Al5Co6Ta(010) surface (Cmmm, no. 65), 6.1 Å slab by PBEsol -> calculated VBM–CBM gap 0.0 eV
Ga4Au4Ca2LaSr (C2/m, no. 12) by PBEsol -> formation energy from the elements -0.7 eV per atom
Ni2PdPt (Cm, no. 8) by r2SCAN -> electronic DOS in a window of about ±0.4 eV centered on the Fermi energy 0.959 states/eV per atom, spin polarization around the Fermi energy -64.93 %, maximum local spin moment 1.033 Bohr magnetons
HfPtGa6 (R-3m), Ta substituting for Hf, 25% Ta by mBEEF -> electronic DOS in a window of about ±0.4 eV centered on the Fermi energy 0.306 states/eV per atom
Sr6GeN2 (C2/m, no. 12) by HSE06 -> calculated VBM–CBM gap 0.0 eV
Pd8MgCa3 (P1, no. 1), neutral Ca vacancy (V_Ca) (next to 3 Ca, 1 Mg and 12 Pd), supercell size: 36 atoms by r2SCAN -> avg. 1NN radial relaxation around the defect (+ outward, − inward) -0.139 Å, maximum host-atom displacement 1.621 Å
TiTaZrHfO8 (P2, no. 3) by optPBE-vdW -> net magnetization 0.1 μB/atom
ZnCo2Y2 (Immm, no. 71) by PET-OMat-S (machine-learned potential) -> formation energy from the elements -0.3 eV per atom
Bi2Ca3Sb(10-10) surface (P63/mcm, no. 193), 14.3 Å slab by MACE-MPA-0 (machine-learned potential) -> E_surf 0.6 J/m2
ordered AlTeBr0.25Cl0.25I0.5 (P1, no. 1) by HSE06+D3 -> hole effective mass (harmonic mean over directions) 0.642 m0, Al2Te2ClI–Al2Te2BrI mixing energy (Cm endmembers as reference) 0.132 meV per atom
LaSc2Zn (P4/mmm), neutral Zn vacancy, 32-atom cell, from the pure elements by r2SCAN -> E_form 1.9 eV
Mn2Ca3O7 (Cmc21, no. 36), Cr at the Mn position (Cr_Mn), 1-in-8 replacement by HSE06 (remark: not the ground state; doubtful) -> calculated largest energy gap near the Fermi level 1.746 eV [observed: undoped Mn2Ca3O7 (Cmc21): band gap = 1.29 eV (polycrystal, 295 K, diffuse reflectance)]
Sn2InAu4 (Pbam, no. 55) by LDA -> electronic DOS in a window of about ±0.4 eV centered on the Fermi energy 0.351 states/eV per atom
MgCdZn4S6 (R3m), neutral Zn-on-Cd antisite, 48-atom cell, from the pure elements by PET-OMAD-S (machine-learned potential) -> E_form -0.5 eV
Pd7Al (Fm-3m), neutral Pd vacancy (next to 2 Al and 10 Pd), 32-atom cell, Al-rich by r²SCAN+rVV10 (remark: doubtful: it includes the strain energy of another functional's geometry) -> E_form 1.1 eV
Sr2Ba3Sb3 (P63/mcm, no. 193), neutral Sb vacancy (V_Sb), supercell size: 32 atoms by r2SCAN -> avg. 1NN radial relaxation around the defect (+ outward, − inward) 0.033 Å, maximum host-atom displacement 0.180 Å
TaS4 (C2/c, no. 15), I at the S position (I_S) (site 4 of 4), 1-in-32 replacement by PET-OMat-S+D3(BJ) (machine-learned potential) -> substitution energy E_sub -0.1 eV
Al3Cu2 (P-3m1, no. 164), Pd at the Cu position (Pd_Cu), 1-in-12 replacement by LDA (remark: doubtful: it includes the strain energy of another functional's geometry) -> substitution energy E_sub -1.7 eV
AlZn2CaSi (Imm2, no. 44) by HSE06 -> calculated VBM–CBM gap 0.0 eV
SnSr4O6 (R-3c, no. 167), Bi at the Sn position (Bi_Sn), 1-in-4 replacement by SevenNet-l3i5 (machine-learned potential) -> substitution energy E_sub 2.5 eV
Ga4N3As (Pm, no. 6) by mBEEF -> electronic DOS in a window of about ±0.4 eV centered on the Fermi energy 0.042 states/eV per atom
Al8Ni4Ca (C2/m, no. 12), neutral Ni vacancy (V_Ni), supercell size: 26 atoms by PBEsol -> electronic DOS in a window of about ±0.4 eV centered on the Fermi energy 0.364 states/eV per atom
Zn8Pd4Y (C2/m, no. 12), neutral Y-on-Pd antisite (Y_Pd), supercell size: 26 atoms by r2SCAN -> avg. 1NN radial relaxation around the defect (+ outward, − inward) 0.200 Å, maximum host-atom displacement 0.484 Å
AgAuScY(110) surface (F-43m, no. 216), 9.8 Å slab by r2SCAN -> avg. NN distance rNN 2.841 Å, slab thickness between the outermost nuclei 8.031 Å, separation of the closest pair of atoms 2.796 Å
Mg2La3In (P4/mmm), (110) surface, 8.3 Å film by MS1 -> work function φ 3.2 eV
AlFe2Ti (P4/mmm, no. 123) by AM05 -> electronic DOS in a window of about ±0.4 eV centered on the Fermi energy 0.973 states/eV per atom, maximum local spin moment 0.443 Bohr magnetons
Ti3Rh2NiGaAl2 (Amm2) by LDA (remark: doubtful: it includes the strain energy of another functional's geometry) -> formation energy from the elements -0.7 eV per atom
chalcopyrite SnZnN2(110) surface, 8.4 Å slab by AM05 -> E_vac − E_CBM 4.6 eV
ZnGaInO4 (Cm, no. 8) by r2SCAN -> strong-absorption onset (α = 10 μm⁻¹) 3.761 eV, optical reflectivity at a wavelength of 589 nm 11.94 %, refractive index at 589 nm 2.052, k at 589 nm 0.081, refractive index at 193 nm 2.059, k at 193 nm 0.548
Rh3Ru, film with its surfaces parallel to the (100) planes, t ≈ 8 Å, outermost Ru atoms replaced with Os by v2-sregTM -> electronic DOS in a window of about ±0.2 eV centered on the Fermi energy 1.567 states/eV per atom
ZnIr3Ru2 (P4/mmm, no. 123) by optB88-vdW -> electronic DOS in a window of about ±0.4 eV centered on the Fermi energy 0.784 states/eV per atom
RhPdCuAl (F-43m), neutral Cu-on-Rh antisite, 32-atom cell, from the pure elements by TPSS (remark: doubtful: it includes the strain energy of another functional's geometry) -> E_form 0.8 eV